A neutral native Ni interstitial (Ni_i) in BaNi4Au8 (I4/mmm, tetragonal) (26-atom cell, from the pure elements) was studied in MACE-MPA-0 (machine-learned potential), where its formation energy equals 2.02 eV.
ordered Mg2Si0.75Ge0.25 (Pm-3m, cubic) was studied in evGW0@r2SCAN, where its calculated band gap equals 0.48 eV.
A substitutional Pt impurity at the Ti site (Pt_Ti) (12-fold site) in Ti5Se4 (I4/m, tetragonal) (1 in 15) was studied in r2SCAN+rVV10, where its density of states within about 0.4 eV of the Fermi level equals 0.717 states/eV per atom.
Within OFR2, a (101)-oriented TaCu5 surface (P4/mmm, tetragonal) (10.5 Å film) (remark: doubtful: it includes the strain energy of another functional's geometry) is found to have a surface energy of 2.02 J/m².
Within r²SCAN, FeCo3Ni8 (P-31m) is found to have a calculated band gap of 0.00 eV.
Within HSE06+D3, HfZr2S3Se3 (Cm, monoclinic) is found to have a volume of 24.6 Å³ per atom.
a (010)-oriented Ca6Zn5Ga surface (Cmmm, orthorhombic) (7.6 Å film) was studied in HSE06 (remark: doubtful: it includes the strain energy of another functional's geometry), where its surface energy equals 0.71 J/m².
Within HSE06+D3(BJ), a neutral vacant S site (Va_S) (site 2 of 3) in ordered PtS1.5Se0.5 (Pm, monoclinic) (24-atom cell, from the pure elements) (remark: doubtful: it includes the strain energy of another functional's geometry) is found to have a formation energy of 2.66 eV.
a (100)-oriented Pd5Au surface (Cmmm, orthorhombic) (7.8 Å film) was studied in r²SCAN, where its density of states within about 0.2 eV of the Fermi level equals 1.716 states/eV per atom.
Within PBEsol, a neutral Ru vacancy in RuGa (P4/mmm) (under -1.5% of biaxial strain in the (001) plane, 32-atom cell, Ga-rich) is found to have a formation energy of 0.08 eV.
Se substituting for I in a sheet of ZrS2I2 (1 in 12) was studied in HSE06, where its calculated widest gap near the Fermi level equals 1.382 eV, its calculated gap between filled and empty levels equals 1.382 eV, its net spin moment of the cell equals 1 μB and its largest spin moment on one atom equals 0.600 μB.
A substitutional Ti impurity at the Hf site (Ti_Hf) in HfTaAl4 (F-43m, cubic) (1 in 4) was studied in PBEsol, where its density of states within about 0.4 eV of the Fermi level equals 0.479 states/eV per atom.
A substitutional Cd impurity at the Ag site (Cd_Ag) in Pd6AgSb (P4/mmm, tetragonal) (1 in 4) was studied in PBEsol, where its density of states within about 0.4 eV of the Fermi level equals 0.780 states/eV per atom.
A substitutional Nb impurity at the Zr site (Nb_Zr) (site 1 of 2) in HfZr2TiN4 (P4mm, tetragonal) (1 in 8) was studied in r2SCAN+D3(BJ)+SOC, where its density of states within about 0.4 eV of the Fermi level equals 0.357 states/eV per atom.
A neutral vacant O site (Va_O) (site 6 of 8) in HfZrGe2O8 (Pm, monoclinic) (24-atom cell) was studied in r²SCAN, where its calculated widest gap near the Fermi level equals 2.370 eV and its calculated gap between filled and empty levels equals 2.370 eV.
UIrSi3 (I4mm, tetragonal) was studied in PBEsol, where its lattice constant a equals 4.122 Å and its lattice constant c equals 9.694 Å. As measured, it has a = 4.172, c = 9.96 Å (tetragonal BaNiSn3-type, powder X-ray diffraction).